crystal & symmetry & case & lab value & functional & mean atomic volume [Å³ per atom] \\
\hline
Cu7Sn3 & C2/m & - & - & MACE-MPA-0 (machine-learned potential) & 15.3 \\
Ga3Y4BN8 & P3m1 & - & - & r²SCAN & 14.3 \\
Fe4CoPd2Ni & I4/mmm & - & - & EAM (force field) & 12.5 \\
Ca4Mg2As2BiSb & Cm & -0.5% [001] uniaxial strain & - & SevenNet-0 (machine-learned potential) & 28.6 \\
TiMnCo6 & P4/mmm & - & - & PET-OMat-S (machine-learned potential) & 10.8 \\
ordered Cd0.8Mg0.2Se & I-4 & - & - & GGA-PBEsol & 27.8 \\
NbNi2Cu3Al2 & P3m1 & - & - & r²SCAN & 13.2 \\
Sc4IrCo & P4/mmm & - & - & GGA-PBEsol & 18.9 \\
La8As4Sb3P & I4/mmm & +1.5% [001] uniaxial strain & - & GGA-PBEsol & 30.5 \\
Ta3AgAu2Zn6 & Cmmm & - & - & r2SCAN+rVV10 & 15.5 \\
TiVGe & I4/mmm & - & - & DFT-LDA & 14.3 \\
ordered Hf0.2Ti0.8C & R-3m & - & - & PET-OMat-S (machine-learned potential) & 10.7 \\
ZrIr3Ga2 & P4/mmm & at 5 GPa & - & HSE & 14.7 \\
Ge4SO7 & R3 & - & - & GGA-PBEsol & 10.0 \\
In8N7Sb & P-4m2 & - & - & GFN1-xTB (tight binding) & 18.6 \\
C10F8 & P21/c & +0.8% uniaxial strain along [010] & unstrained C10F8 (P21/c): volume = 11.76 Å³/atom (100 K, diffraction) & HSE06+D3(BJ) & 12.8 \\